crystal	space group	case	expt.	theory	result
Ta2NbN3	P-6m2	-	-	r2SCAN	theoretical density 12.73 g/cc; decomposition energy (negative if stable) 21 meV/atom; cohesion energy 7.46 eV atom⁻¹; density of states at the Fermi energy 0.04 per eV per atom
Fe$_3$CoKO$_7$	#143	transition: Néel	-	PBE+U fit to orders	θ$_{CW}$ (fit to energies of magnetic configurations) -1896 K
CrCsCl$_3$	#63	-	-	r²SCAN+U	formation energy per atom -1.8 eV atom⁻¹
LaZr2F11	Ibam	-	-	PBE0	magnetic moment 0.0 μB/atom
hexagonal EuCl$_3$	-	-	-	HSE06	theoretical E$_{gap}$ 1.4 eV
EuLi$_2$GeS$_4$	#121	-	-	PBE	volume per atom 21 Å³/atom
Co$_3$KSe$_6$	#8	-	-	the learned potential PET-OMATPES, at its own relaxed structure and not DFT's	mean atomic volume of the MLFF-optimized structure 24.37 Å³/atom; E$_f$ (MLIP energies, MLIP-relaxed geometries) -0.532 eV atom⁻¹; energy relative to competing phases from a machine-learning potential at its own optimized geometries -9 meV/atom
WFe$_5$NaO$_{11}$	#186	-	-	r²SCAN+U	formation energy per atom -1.8 eV atom⁻¹
BeLiH$_3$	#2	-	-	G0W0 from r²SCAN	theoretical smallest vertical QP gap minus fundamental QP gap (G₀W₀ without e–h interaction) 0.06 eV
tolbachite (CuCl$_2$)	#12	-	ordered moment 0.5 μB (for Cu, at 2 K, by neutron diffraction, on a powder)	r²SCAN+rVV10	largest site-resolved magnetic moment 0.57 Bohr magnetons; saturation magnetization 0.00 T; energy change from FM to the most stable non-FM ordering -11.3 meV per magnetic atom
Co2Te3S15	R3	-	-	PBE	magnetic moment 0.0 μB/atom
CrMn$_2$I$_6$	#58	-	-	r²SCAN+U+rVV10	theoretical density 5.05 g/cc; decomposition energy (negative if stable) 60 meV/atom
CoPa2O6	Immm	-	-	r²SCAN+U	largest site-resolved magnetic moment 2.71 Bohr magnetons; saturation magnetization 0.00 T; energy change from FM to the most stable non-FM ordering -2 meV per magnetic atom
AuCsSb	#63	-	-	HSEsol	formation energy per atom -0.4 eV atom⁻¹
Al$_2$Be$_2$Fe	#139	-	-	PBE	theoretical E$_{gap}$ 0.0 eV
Rb2Pd3Se4	Fddd	-	-	r²SCAN+rVV10	theoretical density 5.67 g/cc; decomposition energy (negative if stable) -58 meV/atom; cohesion energy 3.68 eV atom⁻¹
WTa$_5$Te$_2$	#99	-	-	r²SCAN+rVV10	theoretical density 13.75 g/cc; decomposition energy (negative if stable) 40 meV/atom; cohesion energy 7.07 eV atom⁻¹; density of states at the Fermi energy 0.51 per eV per atom
Mn$_2$CuNaS$_3$	#69	-	-	PBE	theoretical density 3.44 g/cc; decomposition energy (negative if stable) -1 meV/atom; cohesion energy 3.76 eV atom⁻¹
LiY2NiO6	P21/c	-	-	r2SCAN	formation energy per atom -2.5 eV atom⁻¹
Ba6ZnN3	P63/m	-	-	r2SCAN	magnetic moment 0.0 μB/atom
RbMnCl3	Pm-3m	-	Curie-Weiss temperature -263 K (cubic, high-pressure phase)	r²SCAN+U+rVV10 fit to orders	magnon bandwidth from energy mapping 16 meV; θ$_{CW}$ (fit to energies of magnetic configurations) -187 K; magnon velocity from energy mapping 6.8 km s⁻¹
Ag$_3$Ba$_2$LiS$_4$	#8	-	-	r²SCAN+rVV10	magnetic moment 0.0 μB/atom
CuTlO$_3$	#161	-	-	r2SCAN	magnetic moment 0.0 μB/atom
Gd2O2Te	P-3m1	-	Gd2O2Te (I4/mmm): volume 19.67 Å³/atom (diffraction)	r2SCAN	volume per atom 20 Å³/atom